Computed values

## FeMoO4 (P-1)
r2SCAN results
heat of formation: -1.89 eV/atom
experiment: FeMoO4 (phase not stated): formation enthalpy = -1075 kJ/mol, or -1.8569 eV/atom (298 K)

## V4Mo3Al (R3m)
r2SCAN results
heat of formation: -0.13 eV/atom

## Ti6Ga2C (P4/mmm)
r2SCAN results
heat of formation: -0.54 eV/atom

## Na4RuO4 (P-1)
r2SCAN results
heat of formation: -1.41 eV/atom

## ZrSnF6 (P2/c)
r2SCAN+rVV10 results
heat of formation: -3.48 eV/atom

## phase III Na2SO4
r2SCAN results
heat of formation: -1.97 eV/atom
experiment: formation enthalpy = -330.9 kcal/mol (III, 298 K)

## MnFeSi2 (P2_1)
r2SCAN results
heat of formation: -0.29 eV/atom

## KTlSiSe3 (C2/m)
r2SCAN results
heat of formation: -0.86 eV/atom

## Na3LiS4 (P-6m2)
r2SCAN+rVV10 results
heat of formation: -1.01 eV/atom

## Ca3Pd4P4 (Pmmm)
r2SCAN results
heat of formation: -1.06 eV/atom

## RbLi2FeO3 (Cmcm)
r2SCAN+U results
heat of formation: -1.78 eV/atom

## Hf2NbIn (P4/mmm)
r2SCAN results
heat of formation: -0.18 eV/atom

## HoFeO3 (Pnma)
r2SCAN results
heat of formation: -2.85 eV/atom
experiment: formation enthalpy = -1389 kJ/mol (compiled experimental thermochemistry)

## BaSi (Cmcm)
r2SCAN results
heat of formation: -0.53 eV/atom
experiment: formation enthalpy = -100.2 kJ/mol (powder, Knudsen effusion vapour pressures)

## spiroffite (Mn2Te3O8)
r2SCAN+U results
heat of formation: -1.51 eV/atom

## Sc6MnAs2 (P-62m)
r2SCAN results
heat of formation: -0.78 eV/atom

## Rb4HgS3 (Cc)
r2SCAN results
heat of formation: -1.05 eV/atom

## YAl3N4 (Cm)
r2SCAN results
heat of formation: -1.44 eV/atom

## HfTiC2 (R-3m)
r2SCAN results
heat of formation: -0.99 eV/atom

## InPS4 (I-4)
r2SCAN results
heat of formation: -0.49 eV/atom

## K2PbF4 (Pbam)
r2SCAN results
heat of formation: -2.76 eV/atom

## Th3AlC3 (P4/mmm)
r2SCAN results
heat of formation: -0.45 eV/atom

## NaTlS3 (Cmc21)
r2SCAN+rVV10 results
heat of formation: -0.54 eV/atom

## Mn13Fe2 (P-1)
r2SCAN results
heat of formation: 0.04 eV/atom

## CdAlSbTe (R3m)
r2SCAN+rVV10 results
heat of formation: -0.36 eV/atom

## BaCu3S3 (Pm-3n)
r2SCAN+rVV10 results
heat of formation: -0.93 eV/atom

## Li3CaCuN2 (Imma)
r2SCAN results
heat of formation: -0.54 eV/atom

## xenotime-type ScPO4
r2SCAN results
heat of formation: -3.16 eV/atom

## SiS (Pnma)
r2SCAN+rVV10 results
heat of formation: -0.12 eV/atom

## CaRh4Si3 (P4/mmm)
r2SCAN results
heat of formation: -0.95 eV/atom

## Hf3Nb2B6 (Cmmm)
r2SCAN results
heat of formation: -0.90 eV/atom

## ThFe4B (P6/mmm)
r2SCAN results
heat of formation: -0.12 eV/atom